Computed values

According to rVV10, Mo2InGaO8 (Imm2) (remark: doubtful: it includes the strain energy of another functional's geometry) has a formation energy of -1.94 eV per atom.
According to PBEsol, fluorite-type copper dialuminide has a volume of 15.7 Å³ per atom. When CuAl2 (I4/mcm) is measured, the volume is 14.96 Å³/atom (diffraction).
At the LDA level, tetragonal LaCoSn₅ (P4/mmm) shows a density of states within about 0.2 eV of the Fermi level of 0.550 states/eV per atom.
According to PBEsol, Y3InZn2 (P4/mmm) has a volume of 23.0 Å³ per atom.
At the GAM level, rhombohedral ZnAl₄As₄S (R3m) shows a hole mass (harmonic mean over directions) of 0.284 m_e.
According to PBEsol, AgPt3 (Pmmm) (remark: without LO-TO splitting) has a highest zone-center phonon of 195 cm⁻¹.
According to SevenNet-0 (machine-learned potential), FeCo2NiN (P4/mmm) has a bulk modulus of 227 GPa.
According to PBEsol, tetragonal BaSrCu₂ (P4/mmm) has a density of states within about 0.2 eV of the Fermi level of 0.781 states/eV per atom, a mean Fermi velocity of 4.412 10⁵ m/s, a shear modulus (Hill average) of 16.46 GPa, a Young's modulus (Hill average) of 41.99 GPa, an elastic constant C11 of 53.32 GPa and an elastic constant C12 of 19.01 GPa.
At the rVV10 level, Ni5SbTe2 (I4/mmm) (at 8 GPa) shows a lowest optical phonon at the zone centre (negative if imaginary) of 77.86 cm⁻¹.
At the PBEsol level, rhombohedral KLuTe₂ (R3̄m) shows an elastic constant C13 of 18.78 GPa, an elastic constant C33 of 50.43 GPa, an elastic constant C44 of 20.91 GPa, a Poisson's ratio (Hill average) of 0.241, a longitudinal speed of sound in a polycrystal of 3.122 km/s and a transverse speed of sound in a polycrystal of 1.824 km/s.
According to PET-OMat-S (machine-learned potential), orthorhombic AlBN₂ (Pmc2₁) (-3.6% biaxial strain in the (100) plane, other dimensions held) has an energy relative to the unstrained cell of 48.72 meV/atom and a mean in-plane stress, positive in tension of -28.54 GPa.
According to r2SCAN, triclinic KNaI₂Cl₄ (P1̄) has an electron effective mass of 0.98 electron masses.